formula	space group	case	method	remark	result	lab value
beta-MoGe$_{2}$	-	-	r2SCAN	-	net spin moment 0.00 μ_B/atom	-
manganese cobalt silicide Mn$_{3}$Co$_{8}$Si$_{5}$	Pm-3m, #221	transition: Curie	r2SCAN linear response, Monte Carlo	-	Curie temperature from linear-response exchange parameters 1148 K	-
barium ruthenium oxide Ba$_{2}$Ru$_{2}$O$_{7}$	Ima2, #46	-	r2SCAN	-	net spin moment 0.00 μ_B/atom	-
silver mercury aluminum sulfide AgHg$_{2}$AlS$_{4}$	I-42m, #121	-	r2SCAN	the crystal is unstable	reaction energy for loss of solid sulfur 0.39 eV per S atom	-
m-GaTe	-	-	r2SCAN+rVV10	-	calculated band-gap energy 1.31 eV	band gap 1.8 eV (layered, 0 K)
calcium aluminum arsenide Ca$_{3}$AlAs$_{3}$	Pnma, #62	-	HSE06	-	net spin moment 0.00 μ_B/atom	-
ZrCoSi	Pnma	-	PBEsol+DMFT at 600 K with a fixed double counting, paramagnetic	-	band gap of the paramagnetic state from DMFT 0.0 eV; m*/m$_{band}$ (DMFT) 1.25; DMFT electronic specific heat coefficient per formula unit 6.9 mJ/(mol K²); maximum DMFT instantaneous local moment √⟨m_z²⟩ 1.42 μ_B; DMFT long-time local moment along one axis in the paramagnetic state, maximum over sites 0.20 μ_B	-
As1 Na1 Te2	C2/c, #15	-	r2SCAN+rVV10	-	D$_{calc}$ 4.81 g/cm3; decomposition energy (negative if stable) 25 meV per atom; cohesive energy 2.72 eV per atom	-
intermetallic Lu$_{3}$MgCo$_{2}$	P4/mmm, #123	-	r2SCAN	-	D$_{calc}$ 8.93 g/cm3; decomposition energy (negative if stable) -1 meV per atom; cohesive energy 4.19 eV per atom; DOS at the Fermi level 0.41 per eV per atom	-
manganese iron germanide MnFe$_{4}$Ge$_{6}$	C2, #5	-	r2SCAN	the magnetic order is undecided	maximum on-site magnetic moment 4.19 μ_B; magnetization 0.23 T; magnitude of the spin polarization at the Fermi level 20 %; energy change from FM to the most stable non-FM ordering -54.2 meV per magnetic atom	-
H2 Mg3 O4	P-3m1, #164	-	the RPA on the volume (on r2SCAN's orbitals)	-	V$_{RPA}$ 8.59 Å³ per atom	-
intermetallic Nb$_{2}$Co	I4/mcm, #140	element: Co	r2SCAN, initial state alone	-	site-averaged Co 2p3/2 BE (initial-state approximation) 778.57 eV; site-to-site spread (max − min) of Co 2p3/2 binding energies in the initial-state approximation 0.00 eV	-
Lu2Mo4O15	P21/c	-	r2SCAN	-	V/N 15.4 Å³ per atom	-
Ba1 Cs1 O4 P1	P2$_{1}$/m, #11	-	r2SCAN	-	V/N 20.4 Å³ per atom	-
iron cobalt boride FeCoB$_{2}$	Pmc2$_{1}$, #26	-	r2SCAN	the magnetic order is undecided	maximum on-site magnetic moment 1.77 μ_B; magnetization 0.00 T; magnitude of the spin polarization at the Fermi level 0.00 %; energy change from FM to the most stable non-FM ordering -4 meV per magnetic atom	-
C15 LaRh$_{2}$	-	-	the RPA on formation and cohesion (on r2SCAN's orbitals)	-	formation energy from exact exchange plus RPA correlation (EXX+RPA) -0.614 eV per atom	-
ilmenite-type ZnMnO$_{3}$	-	-	HSE06	-	calculated band-gap energy 3.45 eV	-
K2NiF4-type Ba$_{2}$RuO$_{4}$	I4/mmm, #139	-	r2SCAN	-	K$_{0}$ 120 GPa	-
lithium copper tungsten oxide Li$_{2}$CuW$_{2}$O$_{8}$	P-1, #2	-	r2SCAN+U	-	V/N 10.7 Å³ per atom	volume 10.64 Å³/atom (diffraction)
calcium vanadium oxide CaV$_{2}$O$_{5}$	Pmmn, #59	-	r2SCAN+U+rVV10	-	shear modulus 50 GPa; Young's modulus 125 GPa	-
magnesium zinc arsenide Mg$_{2}$ZnAs$_{2}$	P3m1, #156	-	evGW0 from r2SCAN	-	minimum vertical QP gap in eigenvalue-only self-consistent GW with fixed W (evGW0) 1.75 eV	-
potassium sodium telluride KNaTe	Pnma, #62	-	r2SCAN+rVV10	-	V/N 33.2 Å³ per atom	volume 33.78 Å³/atom (diffraction)
Ge1 Si1 Ti1(010) surface	C2/c, #15	-	r2SCAN	-	surface energy 1.43 J/m²	-
pyrite-type ZnSe$_{2}$	-	-	HSE06	-	calculated minimum vertical gap between the valence and conduction bands 2.00 eV	-
silver molybdenum selenide AgMo$_{6}$Se$_{8}$	R-3, #148	-	r2SCAN	-	net spin moment 0.00 μ_B/atom	-
strontium iron silicide SrFe$_{2}$Si$_{2}$	I4/mmm, #139	-	r2SCAN	-	V/N 17.3 Å³ per atom	-
yttrium vanadium oxide Y$_{3}$VO$_{6}$	R-3, #148	-	r2SCAN	-	ΔE$_{f}$ -3.56 eV per atom	-
O4 Pb1 Si1	I-4, #82	-	HSE06	-	calculated band-gap energy 3.46 eV	-
intermetallic Au$_{2}$ZnGa$_{2}$(10-10) surface	P6$_{3}$/mmc, #194	-	r2SCAN	-	workfunction 4.16 eV	-
iron cobalt germanide Fe$_{2}$Co$_{2}$Ge	R-3m, #166	(11-20) face	r2SCAN	-	surface energy 2.00 J/m²	-
Ba1 Ga2 Ge1 Se6	P1, #1	gap: HSE06, wavelength: 589, thickness: 500	r2SCAN with independent particles and HSE06's gap, at long wavelengths	-	long-wavelength refractive index (IPA) 2.53; static birefringence Δn (IPA) 0.078	-
Ge1 Si7(211) surface	P-43m, #215	-	r2SCAN	-	surface energy 1.54 J/m²	-